Formula; Space group; Method; Result; measured
cubic GeTe; Fm-3m; PBE; "Voigt–Reuss–Hill shear modulus 43.33 GPa; Hill-averaged Young's modulus 101.0 GPa; elastic tensor component C11 154.4 GPa; elastic tensor component C12 -1.55 GPa; elastic tensor component C44 28.61 GPa"; "GeTe (R3m): shear modulus = 20 GPa (resonant ultrasound spectroscopy at room temperature); GeTe (rhombohedral, R3m): Young's modulus = 58.5 GPa (ceramic, 300 K, derived from ultrasonic sound velocities)"
YBi₃Cl₁₂; Im3̄m; PET-MAD-S 1.6 (machine-learned potential); "Voigt–Reuss–Hill shear modulus 12.36 GPa; Hill-averaged Young's modulus 33.24 GPa; highest Γ-point phonon frequency of the simulation cell 315.4 cm^-1; VRH Poisson's ratio 0.345"; -
In₃GaAlAs₅; R3m; MACE-MPA-0 (machine-learned potential); "Voigt–Reuss–Hill shear modulus 23.02 GPa; Hill-averaged Young's modulus 60.66 GPa; elastic tensor component C11 92.81 GPa; elastic tensor component C12 39.30 GPa; elastic tensor component C13 32.29 GPa; elastic tensor component C33 104.8 GPa"; -
Sn2Hf3GeSi2O16; Pmm2; MACE-MPA-0 (machine-learned potential); "Voigt–Reuss–Hill shear modulus 102.1 GPa; Hill-averaged Young's modulus 262.8 GPa; highest Γ-point phonon frequency of the simulation cell 850.4 cm^-1; enthalpy of mixing ΔH_mix from the Imm2 end members SnGe₂SiO₈ and SnHf₂SiO₈ 13.98 meV/atom"; -
Nb₂MoW₃; P3m1; PET-MAD-S 1.6 (machine-learned potential); "Voigt–Reuss–Hill shear modulus 86.17 GPa; Hill-averaged Young's modulus 223.7 GPa; highest Γ-point phonon frequency of the simulation cell 233.4 cm^-1; enthalpy of mixing ΔH_mix from the P3̄m1 end members NbMo₂ and NbW₂ 3.023 meV/atom"; -
Pd₄Te₅S₃; R3; MACE-MPA-0 (machine-learned potential); "Voigt–Reuss–Hill shear modulus 11.42 GPa; Hill-averaged Young's modulus 32.03 GPa; highest Γ-point phonon frequency of the simulation cell 191.1 cm^-1"; -
Zn₄Hg₄S₄Te₃Se; P3m1; Stillinger-Weber (force field); "Voigt–Reuss–Hill shear modulus 25.71 GPa; Hill-averaged Young's modulus 68.47 GPa; elastic tensor component C11 106.9 GPa; elastic tensor component C12 53.55 GPa; elastic tensor component C13 45.97 GPa; elastic tensor component C33 105.1 GPa"; -
PbAlGaO₄; Cc; SevenNet-l3i5 (machine-learned potential); "Voigt–Reuss–Hill shear modulus 32.56 GPa; Hill-averaged Young's modulus 82.72 GPa; highest Γ-point phonon frequency of the simulation cell 793.0 cm^-1; enthalpy of mixing ΔH_mix from the Ama2 end members PbGa₂O₄ and PbAl₂O₄ 6.490 meV/atom; VRH Poisson's ratio 0.270; aggregate compressional wave velocity VP 4.253 km s⁻¹"; -